According to HSE06, PdPt2PTe [P21/m] has a theoretical energy gap of 0.00 eV.
According to r²SCAN, Mg8Pd2Ag4SnSi [C2/m, No. 12] has a density of electronic states g(E) within roughly 0.4 eV on either side of the Fermi level of 0.271 states/eV per atom.
At the DD-RSH-CAM level, In2GeCl6 [P-3m1, No. 164] shows a theoretical direct gap E_g,dir of 3.566 eV.
At the revTPSS level, intermetallic IrAg [Pm-3m, No. 221] shows a density of electronic states g(E) within roughly 0.2 eV on either side of the Fermi level of 1.773 states/eV per atom and a mean carrier speed at the Fermi energy of 3.306 10⁵ m/s.
According to r2SCAN+D3(BJ), CH7N7O4 [Pc] (-0.75% biaxial strain in the (001) plane) has an E(ε) − E(0) of 0.045 meV per atom and a mean in-plane normal stress in the tension-positive convention of -0.121 GPa.
According to r²SCAN, potassium nickel chloride (K2NiCl5) [I4mm, No. 107] (on the lattice of Rb2NiCl5) has a mean NN distance of 2.522 Å and a mean bond length between the K site and its 10 nearest neighbours of 3.470 Å.
At the SCAN0 level, hafnium zirconium sulfide (Hf3ZrS8) [R-3m, No. 166] (+3.6% uniaxial strain along [1-100]) shows a theoretical direct gap E_g,dir of 2.739 eV.
According to SG4, wolframite-type gallium tantalate (+3% biaxial strain in the (001) plane, other dimensions held) (remark: doubtful) has a m_h* (harmonic average over directions) of 2.506 m_e.
According to M06-SX, C7H7ClO4 [P-1, No. 2] has a theoretical energy gap of 4.04 eV.
At the HSE06 level, indium niobium chloride (InNbCl5) [Imma, No. 74] shows a theoretical energy gap of 0.00 eV.
At the HSE06 level, silver cobalt tin sulfide (Ag2CoSnS4) [I-4, No. 82] (+1% biaxial strain in the (001) plane) shows a net magnetic moment μ of 0.00 μB/atom.
According to HSE06, Ti2SnSi3C6 [P1, No. 1] (remark: doubtful: this method may have relaxed the cell to another structure than the given one) has a theoretical direct gap E_g,dir of 0.870 eV.
At the PET-OMat-S (machine-learned potential) level, CdSnAsP [Ama2, No. 40] (C2 order with 58% unlike pairs) shows a bulk elastic modulus of 49 GPa.
According to LDA, intermetallic SnAu [Pm-3m, No. 221] (remark: doubtful: it includes the strain energy of another functional's geometry) has a total-energy difference E − E_P63/mmc of 176.8 meV per atom.
As measured, C19Cr2Fe3O19Sb2 (P-1) has a = 9.105, b = 10.458, c = 16.242 Å (single crystal, 293 K, single-crystal X-ray diffraction, on the paper's own axes). According to r2SCAN+rVV10, C19Cr2Fe3O19Sb2 [P-1] has a unit-cell parameter a of 8.832 Å, a unit-cell edge length b of 10.16 Å, a unit-cell parameter c of 15.71 Å, a ρ of 2.537 g cm⁻³, a mean NN distance of 1.278 Å and a minimum first-shell distance around C of 1.142 Å.
According to WC, Zr2Ru3PdSi2Ge [Amm2, No. 38] (remark: doubtful: the average over energy may be far from the value at the Fermi level itself, and can even change the other way) has a density of electronic states g(E) within roughly 0.2 eV on either side of the Fermi level of 0.661 states/eV per atom.